DFT results

[DFT-LDA] Ni₂FeMn (space group Imm2, orthorhombic): density of states within about 0.4 eV of the Fermi level = 1.490 states/eV per atom, largest spin moment on one atom = 1.735 μB
[GGA-PBE] GaGe₂SbS₅, nanosheet (remark: doubtful): electron effective mass = 0.93 m_e
[GGA-PBEsol] ordered GaP₀.₄As₀.₄Sb₀.₂ (space group Imm2, orthorhombic): density = 4.997 g/cm³, mean distance to the nearest neighbour = 2.434 Å, lattice constant a = 4.004 Å, lattice constant b = 4.004 Å, lattice constant c = 28.28 Å, mean distance from the Ga site to its 4 nearest neighbours = 2.453 Å
[GGA-PBE] TaSi₂C₃ (space group P3m1, trigonal): volume = 11.8 Å³/atom
[r²SCAN] Zn₂SrGe₂ (space group I4/mmm, tetragonal), under uniaxial strain of +1% in the [100] direction: volume = 20.4 Å³/atom
[WC] AgAlO2 (space group P63/mmc), +1.5% biaxial strain in the (0001) plane: volume = 11.4 Å³/atom [experiment: unstrained AgAlO2 (P63/mmc): volume 11.09 Å³/atom (diffraction)]
[GGA-PBE] LiLaTi2O6 (space group P4/mmm) (remark: doubtful): electron effective mass = 0.64 m_e
[optB88-vdW] AgCoCa₂ (space group P4/mmm, tetragonal): density of states within about 0.2 eV of the Fermi level = 0.916 states/eV per atom, mean Fermi velocity = 2.760 10⁵ m/s, spin polarisation near the Fermi level = -59.64 %, largest spin moment on one atom = 0.832 μB
[SevenNet-0 (machine-learned potential)] NbZrBa₂O₆ (space group P4/mmm, tetragonal): volume = 14.9 Å³/atom
[PET-OMat-S (machine-learned potential)] L12 Fe3Pt (space group Pm-3m), +2% uniaxial strain along [001]: volume = 13.1 Å³/atom [experiment: unstrained Fe3Pt (Pm-3m): volume 12.97 Å³/atom (diffraction)]
[optB88-vdW] Zr3S5Se, sheet: theoretical band gap = 0.86 eV
[DFT-LDA] Zn2SSe (space group P3m1), +3% biaxial strain in the (0001) plane: volume = 21.1 Å³/atom